Calculated properties

Mg$_4$HgCd$_4$S$_9$ in P3m1, No. 156 by hybrid DFT (HSE06) -> computed band gap 1.7 eV
BeAl$_2$Te$_4$ in Amm2, No. 38 by hybrid DFT (HSE06) -> computed band gap 1.2 eV
LaYZnGaGeAsO$_2$ in R3m, No. 160 by r2SCAN+rVV10 -> computed band gap 0.5 eV
LiAgTe in F-43m, No. 216 by hybrid DFT (HSE06) -> computed band gap 1.6 eV
Cu6GeSi in Fm-3m by DFT (r2SCAN) -> computed band gap 0.0 eV
ordered InGaGe$_{0.5}$Si$_{0.5}$As$_2$ in Imm2, No. 44 by hybrid DFT (HSE06) -> computed band gap 0.9 eV
Rb$_2$MgCl$_4$ in Pnma, No. 62 by DFT (r2SCAN) -> computed band gap 5.7 eV
Be$_3$As$_2$ in P4$_2$/nmc, No. 137 by hybrid DFT (HSE06) -> computed band gap 1.2 eV
CdTe$_2$ in Pbca, No. 61 by hybrid DFT (HSE06) -> computed band gap 1.0 eV [expt.: CdTe2 (Pa-3): band gap = 1.08 eV (film, indirect gap)]
Hf$_2$ZrO$_3$ in P-62m, No. 189 by hybrid DFT (HSE06) -> computed band gap 0.3 eV
SrLaZrTaO$_4$N$_2$ in Pc, No. 7 by hybrid DFT (HSE06) -> computed band gap 2.4 eV
pyrochlore Cd$_2$Nb$_2$O$_7$ by hybrid DFT (HSE06) -> computed band gap 3.5 eV
KSbS2 in C2/c by DD-RSH-CAM with spin-orbit coupling -> computed band gap 2.0 eV
scheelite-type YVO$_4$ by hybrid DFT (HSE06) -> computed band gap 4.4 eV [expt.: YVO4 (zircon, I41/amd): band gap = 3.8 eV (single crystal, optical absorption and reflectance)]
Rb$_3$Ca$_2$VMo$_2$O$_{12}$ in C2/c, No. 15 by an optimally tuned hybrid with spin-orbit coupling -> computed band gap 6.3 eV
BeTe in F-43m, start: r²SCAN by GW (G₀W₀@r2SCAN) -> computed band gap 3.2 eV [expt.: band gap = 2.8 eV (indirect)]